{"formula": "MoV4CAs4", "sg": "P3m1, no. 156", "xc": "DFT-PBEsol", "volume [A^3/atom]": 13.6}
{"formula": "ordered In0.625Ga0.375P0.375Sb0.625", "sg": "Pm, no. 6", "xc": "DFT-PBEsol", "volume [A^3/atom]": 28.7}
{"formula": "La2MnCoSi2", "sg": "P-4m2", "case": "+2.4% uniaxial strain along [110]", "xc": "DFT-PBEsol", "volume [A^3/atom]": 19.5}
{"formula": "WSnSe4", "sg": "P2/m, no. 10", "xc": "DFT (LDA)", "volume [A^3/atom]": 22.9}
{"formula": "Ti2Sc2S7", "sg": "C2/m, no. 12", "xc": "LDA+U", "volume [A^3/atom]": 22.8}
{"formula": "tetragonal perovskite ZrSrO3", "case": "(001)-plane biaxial strain: +2.4%", "experiment": "unstrained ZrSrO3 (Pnma): volume 13.79 Å³/atom (diffraction)", "xc": "DFT-PBEsol", "volume [A^3/atom]": 14.2}
{"formula": "H4NF", "sg": "P63mc, no. 186", "experiment": "volume 10.17 Å³/atom (diffraction)", "xc": "PBE+D3", "volume [A^3/atom]": 10.0}
{"formula": "ZrMo2CN2", "sg": "I4/mmm, no. 139", "xc": "DFT-PBEsol", "volume [A^3/atom]": 10.7}
{"formula": "ordered Mg0.5Hg0.5Se0.5Te0.5", "sg": "Pmm2, no. 25", "xc": "DFT-PBEsol", "volume [A^3/atom]": 30.6}
{"formula": "Si2CGe", "sg": "P3m1, no. 156", "xc": "optB86b-vdW", "volume [A^3/atom]": 14.8}
{"formula": "NbOI2", "sg": "C2, no. 5", "case": "uniaxially strained by -1% along [001]", "xc": "MACE-MPA-0+D3(BJ) (machine-learned potential)", "volume [A^3/atom]": 27.5}
{"formula": "Ga7P4Sb3", "sg": "Cm, no. 8", "case": "(001)-plane biaxial strain: -1.5%", "xc": "PET-MAD-S 1.6 (machine-learned potential)", "volume [A^3/atom]": 23.1}
{"formula": "IrRu2HfO8", "sg": "Pmmm, no. 47", "case": "(100)-plane biaxial strain: +4.5%", "xc": "MACE-MPA-0 (machine-learned potential)", "volume [A^3/atom]": 12.1}
{"formula": "tetragonal TiPbO3", "sg": "P4mm, no. 99", "case": "uniaxially strained by +3% along [100]", "experiment": "unstrained TiPbO3 (P4mm): volume 12.63 Å³/atom (diffraction)", "xc": "DFT-PBE", "volume [A^3/atom]": 14.1}
{"formula": "AlBiO3", "sg": "C2/m, no. 12", "xc": "MACE-MPA-0 (machine-learned potential)", "volume [A^3/atom]": 13.1}
{"formula": "Sn2PbSi", "sg": "Pmm2", "xc": "optB88-vdW", "volume [A^3/atom]": 34.4}
{"formula": "ordered GaTe0.5Se0.5", "sg": "P-3m1, no. 164", "case": "(0001)-plane biaxial strain: +3.6%", "xc": "PBE+D3(BJ)", "volume [A^3/atom]": 28.6}
{"formula": "TaSiC2", "sg": "Pm, no. 6", "xc": "DFT (LDA)", "volume [A^3/atom]": 11.8}
{"formula": "Co3PtSi8", "sg": "Cmmm", "xc": "SevenNet-l3i5 (machine-learned potential)", "volume [A^3/atom]": 13.5}
{"formula": "Pb2ZrHfO6", "sg": "R3m", "case": "+1.6% uniaxial strain along [0001]", "xc": "DFT-r2SCAN", "volume [A^3/atom]": 14.6}
{"formula": "BaSrZrSnO6", "sg": "F-43m", "case": "+1.6% biaxial strain in the (001) plane", "xc": "DFT-PBEsol", "volume [A^3/atom]": 14.3}
{"formula": "WTiSi2", "sg": "Pmm2", "case": "-1% biaxial strain in the (001) plane", "xc": "PET-MAD-S 1.6 (machine-learned potential)", "volume [A^3/atom]": 14.4}
{"formula": "Fe5Co2", "sg": "Fmmm", "case": "+2.4% biaxial strain in the (001) plane", "xc": "MACE-MPA-0 (machine-learned potential)", "volume [A^3/atom]": 12.1}
{"formula": "AuNdOS", "sg": "P4/nmm, no. 129", "xc": "DFT-PBEsol", "volume [A^3/atom]": 16.9}